At the PBEsol0 level, orthorhombic sodium cobalt oxide in Pmmn ([001] axis strained uniaxially by +2%) shows a max. atomic spin moment m$_s$ of 1.933 μB. At the DFT (r2SCAN) level, hexagonal Na$_6$MnO$_4$ in P6$_3$mc shows a max. atomic spin moment m$_s$ of 4.340 μB. At the DFT (PBE) level, rhombohedral CdMn$_2$SnO$_6$ in R3 shows a max. atomic spin moment m$_s$ of 3.925 μB. At the DFT (r2SCAN) level, tetragonal Zn$_3$Fe$_4$O$_6$F$_6$ in I-42m shows a max. atomic spin moment m$_s$ of 3.890 μB. According to DFT (PBEsol), rhombohedral Bi$_2$FeAlO$_6$ in R-3 (under biaxial strain of +2% in the (0001) plane) has a max. atomic spin moment m$_s$ of 3.938 μB. According to PBE+U, orthorhombic NiAl$_4$O$_7$ in Cmcm has a max. atomic spin moment m$_s$ of 1.820 μB. According to PBE+U, monoclinic Mg$_2$Cr$_2$Ta$_2$O$_9$ in C2/c has a max. atomic spin moment m$_s$ of 3.740 μB. At the DFT (PBE) level, orthorhombic VFe$_2$P$_2$ in Pbcm shows a max. atomic spin moment m$_s$ of 0.880 μB. According to PBE+U, CaV2P2O10 in Fdd2 has a max. atomic spin moment m$_s$ of 1.090 μB. In experiments on it, the ordered moment is 0.9 μB (powder, for V, 1.8 K, saturation magnetization per V). At the revPBE level, tetragonal manganese dioxide in P4$_2$nm shows a max. atomic spin moment m$_s$ of 2.490 μB. In experiments on MnO2 (P42/mnm), the ordered moment is 2.34 μB (for Mn). At the SCAN level, monoclinic Li$_3$SbNi$_2$O$_6$ in C2/m (C2/m chemical order, 67% hetero-pairs) shows a max. atomic spin moment m$_s$ of 1.658 μB. In experiments on Li3SbNi2O6 (C2/m), the ordered moment is 1.62 μB (for Ni, low-temperature neutron powder diffraction). According to DFT (PBE), rhombohedral Mn$_2$ZrSnO$_6$ in R3 has a max. atomic spin moment m$_s$ of 4.378 μB. At the DFT (PBE) level, monoclinic Sr$_3$Ni$_2$Au$_6$Sn$_3$ in C2/m shows a max. atomic spin moment m$_s$ of 0.000 μB. According to TASK, cubic ZrCoSb in F-43m (at the lattice parameters of ZrCoBi) has a max. atomic spin moment m$_s$ of 0.000 μB. At the PBEsol+U level, cubic Mn$_2$AlTaO$_6$ in Fm-3m (remark: not the ground state) shows a max. atomic spin moment m$_s$ of 4.761 μB. At the DFT (LDA) level, cubic AuInCr$_4$Se$_8$ in F-43m shows a max. atomic spin moment m$_s$ of 2.917 μB. At the DFT (r2SCAN) level, LaCeLi2Sn2 in P-6m2 (on the lattice of LaCeCu2Sn2) shows a max. atomic spin moment m$_s$ of 0.868 μB. According to DFT (PBE), orthorhombic YFeGa in Pnma has a max. atomic spin moment m$_s$ of 2.160 μB. At the PBE+U level, calcite-type manganese carbonate ([11-20] axis strained uniaxially by -0.5%) shows a max. atomic spin moment m$_s$ of 4.662 μB. When unstrained MnCO3 (calcite, R-3c) is measured, the ordered moment is 5 μB (for Mn). According to DFT (r2SCAN), cubic yttrium chromite in Pm-3m (at the lattice parameters of YTiO$_3$) has a max. atomic spin moment m$_s$ of 2.700 μB. In experiments on unstrained YCrO3 (Pnma), the ordered moment is 2.96 μB (for Cr, 4.2 K). At the DFT (PBEsol) level, cubic GeCo in Pm-3m (AFM, alternating (111) planes) shows a max. atomic spin moment m$_s$ of 0.000 μB. At the DFT (r2SCAN) level, monoclinic Ni$_2$Mn$_5$VO$_{12}$ in C2/m shows a max. atomic spin moment m$_s$ of 3.930 μB. At the PBE+U level, Na3Eu3GaAs4 in P63mc shows a max. atomic spin moment m$_s$ of 6.750 μB. At the PBE+U level, rhombohedral Li$_2$NiTi$_3$O$_8$ in R3 shows a max. atomic spin moment m$_s$ of 1.800 μB.